Task: estimate the r²SCAN result for Te substituting for B in Ni2B (I4/mcm) (1 in 8).
Answer: unit cell dimension a 5.101 Å, lattice parameter c 4.358 Å, average nearest-neighbor distance at the 10-coordinate dopant site 2.430 Å and relative change in mean atomic volume 10.74 %

Task: estimate the r²SCAN result for trigonal Al6Au3Co (P3m1).
Answer: unit cell dimension a 4.240 Å and lattice parameter c 10.45 Å

Task: estimate the r²SCAN result for tetragonal BiIn (I4/m).
Answer: unit cell dimension a 12.16 Å and lattice parameter c 3.282 Å

Q: What does r²SCAN give for substitutional Mg on the Al site in tetragonal Al2GaInN4 (I-42m) (1 in 8)?
A: The unit cell dimension a is 4.585 Å, the lattice parameter c is 9.110 Å, the average nearest-neighbor distance at the 4-coordinate dopant site is 2.062 Å and the relative change in mean atomic volume is 1.472 %.

Q: What does r²SCAN give for substitutional Sn on the Al site in tetragonal AlFe2Ta (P4/mmm) (1 in 8)?
A: The unit cell dimension a is 4.134 Å, the lattice parameter c is 3.008 Å, the average nearest-neighbor distance at the 8-coordinate dopant site is 2.593 Å and the relative change in mean atomic volume is 1.377 %.

Q: What does r²SCAN give for tetragonal Nb2BaNaO6 (P4/mmm)?
A: The unit cell dimension a is 5.692 Å, the lattice parameter c is 4.037 Å, the ρ_calc is 5.613 g/cm3, the average nearest-neighbor distance is 2.180 Å and the mean Na–neighbor distance (12 nearest neighbors) is 2.854 Å.

Q: What does r²SCAN give for Lu2TiSiO7 (Cm)?
A: The unit cell dimension a is 6.715 Å, the length of lattice vector b is 9.021 Å and the lattice parameter c is 4.973 Å.

Q: What does GGA-PBEsol give for tetragonal Pd4MnTi3 (P4/mmm)?
A: The unit cell dimension a is 3.086 Å, the lattice parameter c is 12.10 Å, the ρ_calc is 8.996 g/cm3, the average nearest-neighbor distance is 2.605 Å and the shortest interatomic contact is 2.601 Å.

Q: What does r²SCAN give for tetragonal Rh5Ru4 (I4/mmm)?
A: The unit cell dimension a is 8.049 Å, the lattice parameter c is 3.788 Å, the ρ_calc is 12.44 g/cm3, the average nearest-neighbor distance is 2.626 Å and the shortest interatomic contact is 2.578 Å.

Task: estimate the r²SCAN result for substitutional Sr on the Y site in trigonal GaYN2 (P3m1) (1 in 9).
Answer: unit cell dimension a 3.531 Å, lattice parameter c 5.580 Å, average nearest-neighbor distance at the 4-coordinate dopant site 2.370 Å and relative change in mean atomic volume 1.457 %

Q: What does r²SCAN give for Ca2IrAuIn4 (Pm)?
A: The unit cell dimension a is 4.441 Å, the length of lattice vector b is 7.838 Å, the lattice parameter c is 5.737 Å, the ρ_calc is 8.369 g/cm3, the average nearest-neighbor distance is 2.831 Å and the mean Ca–neighbor distance (13 nearest neighbors) is 3.359 Å.

Q: What does r²SCAN give for substitutional N on the O site in rhombohedral IrCaSr3O6 (R-3c) (1 in 24)?
A: The unit cell dimension a is 9.761 Å, the lattice parameter c is 11.48 Å, the d_avg (doped site to nearest atom) is 1.859 Å and the relative change in mean atomic volume is 0.584 %.

Task: estimate the r²SCAN result for tetragonal ZnNbTi2 (P4/mmm).
Answer: unit cell dimension a 4.065 Å and lattice parameter c 3.937 Å

Q: What does r²SCAN give for substitutional O on the N site in cubic Co8N (Fm-3m) (1 in 4)?
A: The unit cell dimension a is 7.194 Å, the average nearest-neighbor distance at the 6-coordinate dopant site is 1.936 Å and the relative change in mean atomic volume is 0.903 %.

Q: What does HSE06 give for substitutional N on the O site in rhombohedral PtLi8O6 (R-3) (4.17% N)?
A: The unit cell dimension a is 5.390 Å, the lattice parameter c is 14.92 Å, the average nearest-neighbor distance at the 7-coordinate dopant site is 2.078 Å and the relative change in mean atomic volume is 0.536 %.

Q: What does r²SCAN give for substitutional Pb on the In site in tetragonal InCa5 (P4/mmm) (1 in 4) (remark: doubtful: the k-mesh, or the interpolation on it, may be too coarse)?
A: The unit cell dimension a is 3.907 Å, the lattice parameter c is 15.03 Å and the average nearest-neighbor distance at the 8-coordinate dopant site is 3.330 Å.

Q: What does r²SCAN give for substitutional Sb on the Ge site in trigonal Ti3Zr3Ge2Si (P31m) (1 in 12)?
A: The unit cell dimension a is 7.058 Å, the lattice parameter c is 3.772 Å, the average nearest-neighbor distance at the 9-coordinate dopant site is 2.879 Å and the relative change in mean atomic volume is 0.757 %.

Q: What does GGA-PBEsol give for cubic CuCoHfSc (F-43m)?
A: The unit cell dimension a is 6.287 Å, the ρ_calc is 9.245 g/cm3, the average nearest-neighbor distance is 2.722 Å and the mean Co–neighbor distance (8 nearest neighbors) is 2.722 Å.

Task: estimate the r²SCAN result for Sc3TiN4 (Cmmm).
Answer: unit cell dimension a 6.263 Å, length of lattice vector b 8.831 Å and lattice parameter c 3.121 Å

Task: estimate the r²SCAN result for trigonal Sn4Ag9Au3 (P3m1).
Answer: unit cell dimension a 3.070 Å and lattice parameter c 38.27 Å

Q: What does r²SCAN give for monoclinic Al3Ga3ScN7 (Cm)?
A: The unit cell dimension a is 10.55 Å, the length of lattice vector b is 3.177 Å, the lattice parameter c is 9.556 Å, the ρ_calc is 4.512 g/cm3, the average nearest-neighbor distance is 1.916 Å and the lattice parameter β (conventional cell) is 95.47 degrees.

Task: estimate the r2SCAN+D3(BJ) result for substitutional Cl on the S site (site 5 of 8) in trigonal MoWSn2S8 (P3m1) (1 in 32).
Answer: unit cell dimension a 3.379 Å, lattice parameter c 24.52 Å, average nearest-neighbor distance at the 3-coordinate dopant site 2.536 Å and relative change in mean atomic volume 0.352 %

Q: What does HSE06 give for Sr substituting for Ba in Ba2H3I (P-3m1) (5.56% Sr)?
A: The unit cell dimension a is 4.485 Å, the lattice parameter c is 8.073 Å, the average nearest-neighbor distance at the 4-coordinate dopant site is 2.474 Å and the relative change in mean atomic volume is -0.850 %.

Task: estimate the r²SCAN result for cubic InCu4Ca (F-43m).
Answer: unit cell dimension a 7.187 Å

Task: estimate the r²SCAN result for Ag4Al3 (R3m).
Answer: unit cell dimension a 2.920 Å, lattice parameter c 47.23 Å, ρ_calc 7.322 g/cm3, average nearest-neighbor distance 2.778 Å and shortest interatomic contact 2.738 Å

Q: What does HSE06 give for orthorhombic BaGe2?
A: The unit cell dimension a is 9.179 Å, the length of lattice vector b is 6.842 Å and the lattice parameter c is 11.68 Å.

Q: What does r²SCAN give for substitutional Al on the Zn site (4-fold site) in orthorhombic GaZn3Pt4Sr2 (C222) (1 in 9)?
A: The unit cell dimension a is 6.071 Å, the length of lattice vector b is 6.082 Å, the lattice parameter c is 10.54 Å, the average nearest-neighbor distance at the 4-coordinate dopant site is 2.488 Å and the relative change in mean atomic volume is 0.072 %.

Task: estimate the r²SCAN result for triclinic Ti6Na2O13 (P-1).
Answer: unit cell dimension a 3.727 Å, length of lattice vector b 7.778 Å and lattice parameter c 9.204 Å

Task: estimate the r²SCAN result for orthorhombic NiSc3C4 (Immm).
Answer: unit cell dimension a 3.447 Å, length of lattice vector b 4.352 Å and lattice parameter c 11.84 Å
In the lab, it shows a = 3.411, b = 4.391, c = 11.923 Å (single crystal, single-crystal X-ray diffraction, on the paper's own axes).

Task: estimate the r2SCAN+D3(BJ) result for substitutional I on the Se site (site 6 of 6) in triclinic W2Se3Te (P1) (1 in 12).
Answer: unit cell dimension a 3.364 Å, length of lattice vector b 5.824 Å, lattice parameter c 13.89 Å, average nearest-neighbor distance at the 3-coordinate dopant site 2.778 Å and relative change in mean atomic volume 0.960 %

Task: estimate the HSE06 result for rhombohedral NiPdF6 (R-3).
Answer: unit cell dimension a 5.019 Å, lattice parameter c 13.49 Å, ρ_calc 4.725 g/cm3, average nearest-neighbor distance 1.917 Å and shortest interatomic contact 1.905 Å
As measured, it has a = 4.93, c = 13.7 Å (LiSbF6 type).

Task: estimate the r²SCAN result for substitutional Mn on the Cd site in stannite CdCu2GeSe4 (I-42m) (1 in 4).
Answer: unit cell dimension a 5.752 Å, lattice parameter c 11.07 Å, average nearest-neighbor distance at the 4-coordinate dopant site 2.566 Å and relative change in mean atomic volume -0.843 %